Calculated properties

- Zn5Se4Te [I-4m2, no. 119], -1% (100) biaxial strain: PBEsol computed VBM–CBM gap 0.98 eV
- Ba2Zn [I4/mmm, no. 139]: r2SCAN ρ 4.305 g/cm³, average nearest-neighbor distance 3.495 Å, unit-cell parameter a 4.149 Å, unit cell dimension c 15.24 Å, mean distance d_avg of the 12 nearest atoms from the Ba site 4.069 Å
- TiNbCu [P4/nmm]: r2SCAN phonon-limited basal-plane resistivity at 300 K 21.91 uOhm cm, phonon-limited resistivity along the c axis at 300 K 55.44 uOhm cm, electron-phonon coupling strength λ 0.690, mean free path l_e of conduction electrons at 300 K 3.156 nm
- TaNbW2Mo8 [P-1, no. 2], +1.2% (100) biaxial strain: MACE-MPA-0 (machine-learned potential) mean atomic volume 16.3 Å^3/atom
- SrIn2P2 [R-3m, no. 166]: LDA mean atomic volume 24.9 Å^3/atom; vs lab value: SrIn2P2 (P63/mmc): volume = 25.86 Å³/atom (90 K, diffraction)
- La2Rh [R-3m, no. 166], -0.8% (0001) biaxial strain: optB88-vdW D(E) averaged from about 0.2 eV below to about 0.2 eV above E_F 1.081 states/eV per atom, mean carrier speed at the Fermi energy 3.466 10⁵ m/s, strain energy 0.396 meV/atom, mean biaxial stress (tension positive) -0.318 GPa
- Cd3ZnS3Te [P3m1, no. 156], +3% (0001) biaxial strain: r2SCAN+D4 computed minimum vertical band gap 0.356 eV
- half-Heusler ScPtSb [F-43m]: optB88-vdW mean atomic volume 22.0 Å^3/atom
- BaCaIrAgN [Imma], -1% biaxial strain in the (001) plane: HISS+SOC D(E) averaged from about 0.2 eV below to about 0.2 eV above E_F 0.396 states/eV per atom, strain energy 3.137 meV/atom, mean biaxial stress (tension positive) -2.179 GPa
- YSi2NbO8 [I-4m2, no. 119]: PBEsol polarization-averaged long-wavelength refractive index 2.122, birefringence (n_e − n_o) 0.089
- zirconium disulphide [Fd-3m, no. 227]: SCAN (remark: doubtful: it includes the strain energy of another functional's geometry) ΔE_f -1.80 eV atom⁻¹; vs lab value: ZrS2 (P-3m1): formation enthalpy = -135.3 kcal/mol (298 K)
- KSnSeS2 [P1, no. 1]: r2SCAN electron effective mass m* 0.67 mₑ
- Rb3WO3F3 [R3], +4.5% shear strain between [1-100] and [11-20]: HISS computed minimum vertical band gap 6.934 eV
- MgScNiCu [F-43m, no. 216]: PBEsol Debye temperature from elastic wave velocities 377.4 K
- LaCuAs2 [R-3m, no. 166], lattice fixed to that of LaIrAs2: TM D(E) averaged from about 0.2 eV below to about 0.2 eV above E_F 0.774 states/eV per atom, mean carrier speed at the Fermi energy 4.851 10⁵ m/s
- Y3Sc2GaN6 [P3m1, no. 156]: PBEsol ΔE_f -1.56 eV atom⁻¹